Calculated properties

GeSb2SeTe3, 2D form by revPBE => electron effective mass 0.10 mₑ
Ba2MnTl2O6 [I4/mmm] by r2SCAN => magnetic moment per atom 0.00 μB/atom
Co2Pt2SnSb [R3m] by PET-OMat-S (machine-learned potential) => shear modulus (VRH average) 9.99 GPa, VRH-averaged elastic modulus E 29.16 GPa, elastic tensor component C11 136.8 GPa, elastic tensor component C12 112.5 GPa, elastic tensor component C13 107.0 GPa, elastic tensor component C33 139.3 GPa
Ni3Sn4 [C2/m] by PBEsol => atomic volume 17.5 Å³/atom; vs experiment: volume 17.86 Å³/atom (diffraction)
InLiTe [Pnma] by PET-OMat-S (machine-learned potential) => shear modulus (VRH average) 11.17 GPa, VRH-averaged elastic modulus E 27.97 GPa, ν (Hill average) 0.252, speed of sound (longitudinal, polycrystalline) 2.609 km s⁻¹, speed of sound (shear waves, polycrystal) 1.502 km s⁻¹, elastic-constant Debye temperature TD 163.8 K
RbSnBr2I [P4/mmm] by PBE+D3(BJ) => E_f -1.31 eV per atom
PdMoTe4 [P-3m1], on the lattice of PtMoTe4 by rev-vdW-DF2 => calculated band-gap energy 0.00 eV
zinc-blende CuCl [F-43m], +1.5% biaxial strain in the (110) plane by PBE => calculated band-gap energy 0.48 eV; vs experiment: unstrained CuCl (F-43m): band gap 3.4 eV (direct)
Sr2LuNi3O7 [Pmm2] by PBE+U => magnetic moment per atom 0.39 μB/atom
MoReS4, sheet by LDA => workfunction 4.58 eV
HgBr2 [P4_2/nmc], (001) biaxial strain, ε = -2% by rev-vdW-DF2 (remark: without LO-TO splitting) => maximum zone-center phonon frequency (no LO-TO splitting) 167 cm^-1
Zr3Ge3N8 [C2] by PET-MAD-S 1.6 (machine-learned potential) => lowest zone-center optical phonon frequency (negative if imaginary) 53.71 cm^-1
K2PtC2 [P-3m1] by r2SCAN (remark: doubtful) => hole effective mass mh* harmonically averaged over directions 0.486 mₑ
NaNbSe2 [P6_3/mmc], (0001) biaxial strain, ε = +2.4% by PBEsol => calculated direct band gap 1.089 eV
Hf3SnO8 [Pmm2] by SevenNet-0 (machine-learned potential) => atomic volume 11.5 Å³/atom
A15 Nb3Pb by PBE => mass density 10.43 g cm⁻³, mean distance to the closest neighbouring atom 2.764 angstrom, a-axis lattice constant 5.369 angstrom, Pb-site bond length averaged over the 12 nearest neighbours 3.001 angstrom; vs experiment: a = 5.27 Å (Cr3Si type)
Y2ScInN4 [Cmme] by PBE => atomic volume 13.6 Å³/atom
Sr2HfZrO6 [P4/mbm] by MACE-MPA-0 (machine-learned potential) => atomic volume 14.2 Å³/atom
NbSi4C5 [I-4m2] by GFN1-xTB (tight binding) => bulk modulus K 176 GPa
LiNbO3-type InFeO3 [R3c], (11-20) biaxial strain, ε = +1% by PBEsol (remark: not the ground state) => magnetic moment per atom 0.62 μB/atom
CSi3O8 [Fmm2] by PBE (remark: doubtful) => hole effective mass mh* harmonically averaged over directions 1.520 mₑ
LuBiAl2O6 [Fm-3m] by r2SCAN => atomic volume 10.1 Å³/atom
TiNb2TaC4 [P2/m] by r2SCAN => atomic volume 11.0 Å³/atom
Cs2ZnBr4 [Pnma], uniaxial strain ∥ [010]: +1.5%, transverse dimensions constant by r2SCAN => electron effective mass 0.38 mₑ
Ni12HgAl3 [P4/mmm] by PBEsol (remark: doubtful: it includes the strain energy of another functional's geometry) => E_f -0.28 eV per atom
ordered EuS0.5Te0.5 [P4/mmm] by PBE => a-axis lattice constant 4.397 angstrom, unit-cell edge length c 6.232 angstrom, mass density 6.389 g cm⁻³, mean distance to the closest neighbouring atom 3.109 angstrom
thiospinel NiCo2S4, (110) biaxial strain, ε = -3.6% by PBE => D(E) averaged from about 0.4 eV below to about 0.4 eV above EF 0.498 states/eV per atom
Ga8PAs6Sb [Pmm2] by PET-OMAD-S (machine-learned potential) => shear modulus (VRH average) 37.55 GPa, VRH-averaged elastic modulus E 93.88 GPa
Hf6C5 [C2/m], (001) biaxial strain, ε = +1.6% by PBEsol => longest Hf bond length in the first coordination shell 2.361 angstrom, lattice strain Δd/d0 of the (001) planes -0.841 %
ScGe2SbS5, 2D form, -2% equibiaxial in-plane strain by PBE => mean distance to the closest neighbouring atom 2.626 angstrom, vertical distance between the top and bottom atoms 12.70 angstrom, minimum first-shell coordination distance d_min of Sc 2.479 angstrom, longest Sc bond length in the first coordination shell 2.764 angstrom
WRuO4 [Cmmm], under biaxial strain of +2.4% in the (001) plane, other dimensions fixed by PBE => D(E) averaged from about 0.2 eV below to about 0.2 eV above EF 0.470 states/eV per atom, ΔE vs. the undeformed cell 21.51 meV/atom, mean in-plane normal stress in the tension-positive convention 12.78 GPa
TiNiSi2 [P4/mmm] by PBEsol => atomic volume 12.4 Å³/atom